- monoclinic Bi2In2S3Te3 (space group Pm): r2SCAN+D3(BJ) energy of mixing from BiInS3 and BiInTe3 in the R3m structure 40.85 meV/atom
- orthorhombic CoMoO6Te (space group P21212), two-dimensional crystal, thickness 1 layer: r2SCAN (remark: not the ground state; doubtful) electron effective mass 1.78 m_e
- monoclinic AgC2O2 (space group P21/c), phosphorus at the carbon position (PC) (site 2 of 2), P doping level: 6.25%: sX-LDA (remark: doubtful) theoretical widest gap near the Fermi level 1.303 eV
- RbKMgH4 (space group I4mm), neutral Mg vacancy, 63-atom cell, from the pure elements: PBEsol formation energy 5.8 eV
- tetragonal BrCl2MnRb (space group I4/mcm): r2SCAN largest spin moment on one atom 4.512 μB
- CdI2-type Se2Sn, phosphorus at the selenium position (PSe), sublattice concentration 1/18: r2SCAN+D3(BJ) theoretical widest gap near the Fermi level 0.615 eV, theoretical gap between filled and empty levels 0.000 eV [lab value: undoped Se2Sn (P-3m1): band gap 1.2 eV (300 K, optical absorption)]
- orthorhombic GaLa2Pt3Si4 (space group C222), barium at the lanthanum position (BaLa), sublattice concentration 1/6: HSE06 substitution energy 1.9 eV
- hexagonal C3GaNb4 (space group P63/mmc): vdW-DF-C09 density of states within about 0.4 eV of the Fermi level 0.299 states/eV per atom
- triclinic V6W (space group P-1): r2SCAN density of states within about 0.4 eV of the Fermi level 1.411 states/eV per atom
- BeCdGe2P4 (space group I-4): PBEsol+D3(BJ) theoretical widest gap near the Fermi level 0.925 eV, theoretical gap between filled and empty levels 0.925 eV
- tetragonal BiIn2P (space group I-42d), tin at the bismuth position (SnBi), sublattice concentration 1/8: HSE06 (remark: doubtful: it includes the strain energy of another functional's geometry) substitution energy 0.8 eV
- cubic BaMgO6SrTa (space group F-43m), neutral oxygen vacancy (VO), periodic cell with 40 atoms: PBEsol density of states within about 0.4 eV of the Fermi level 0.548 states/eV per atom
- monoclinic CoSi (space group C2/m): HSE06 density of states within about 0.4 eV of the Fermi level 0.297 states/eV per atom
- rhombohedral AlMgY4Zn2 (space group R-3m), lanthanum at the yttrium position (LaY) (14-fold site), sublattice concentration 1/16: r2SCAN+SOC (remark: doubtful: it includes the strain energy of another functional's geometry) substitution energy 0.3 eV
- rhombohedral Ni2Ti2Zn3 (space group R-3m), platinum at the nickel position (PtNi), sublattice concentration 1/8: r2SCAN density of states within about 0.4 eV of the Fermi level 0.456 states/eV per atom
- M'-type O4TaYb, (010) slab, film 16.0 angstroms in thickness: OFR2 (remark: doubtful: it includes the strain energy of another functional's geometry) surface energy 0.9 J/m2
- Ru2SiTi, film, in (110) orientation,, t ≈ 15 Å, outermost Si atoms replaced with Ge: WC work function 4.1 eV
- monoclinic Al3Ca2Se6 (space group C2/m): PET-MAD-S 1.6 (machine-learned potential) formation energy -1.3 eV/atom
- SrCa2LaIr (space group P4/mmm), neutral Ca-on-Sr antisite, 30-atom cell, from the pure elements: MS0 (remark: doubtful: it includes the strain energy of another functional's geometry) formation energy 0.0 eV
- Sr2SnO2S2 (space group C2/m), Br substituting for S, 1 in 8: HSE06 theoretical widest gap near the Fermi level 2.963 eV, theoretical gap between filled and empty levels 0.000 eV
- tetragonal La2MgOY (space group P4/mmm): r2SCAN+SOC density of states within about 0.4 eV of the Fermi level 0.805 states/eV per atom
- Ti4Fe2As3 (space group Amm2): PBEsol formation energy -0.8 eV/atom
- monoclinic Ag3F2S (space group C2/m), selenium at the sulfur position (SeS), sublattice concentration 1/5: vdW-DF-C09 (remark: doubtful: it includes the strain energy of another functional's geometry) substitution energy 0.8 eV
- tetragonal CoIn5 (space group I4/mcm), nickel at the cobalt position (NiCo), sublattice concentration 1/4: rMS-RPBEl (remark: doubtful: it includes the strain energy of another functional's geometry) substitution energy -0.6 eV